Simulation summary

When Li2Sr2Te3 in R-3m is calculated with DFT (PBE), the calculated band gap Eg is 2.15 eV. We ran hybrid DFT (HSE06) on Rb2AgBiCl6 in Fm-3m and found that its calculated band gap Eg is 2.72 eV. When LiGaSi2N4 in Cc is calculated with hybrid DFT (HSE06), the calculated band gap Eg is 4.90 eV. When BaAlBO4 in P6_3 is calculated with G0W0 with spin-orbit coupling, the calculated band gap Eg is 7.33 eV. When Ca2MgMn2As2O2 in I4/mmm is calculated with DFT (r2SCAN), the calculated band gap Eg is 0.84 eV. When CsNa3Se2 in R-3m is calculated with hybrid DFT (HSE06), the calculated band gap Eg is 2.61 eV. When LiBaLaWO6 in P1 is calculated with DD-r2SCANH with spin-orbit coupling, the calculated band gap Eg is 5.50 eV. We ran an optimally tuned hybrid with spin-orbit coupling on chalcopyrite silver aluminium selenide in I-42d and found that its calculated band gap Eg is 2.88 eV. When it is measured, the band gap is 2.55 eV. When WICl in P-1 is calculated with hybrid DFT (HSE06), the calculated band gap Eg is 2.57 eV. We ran r2SCAN+rVV10 on Gd2Y3P4 in P-3m1 and found that its calculated band gap Eg is 0.00 eV. When LaRh3Ge2 in P6/mmm is calculated with DFT (r2SCAN), the calculated band gap Eg is 0.00 eV. When Cs2AuF5 in P4/mmm is calculated with hybrid DFT (HSE06), the calculated band gap Eg is 2.26 eV.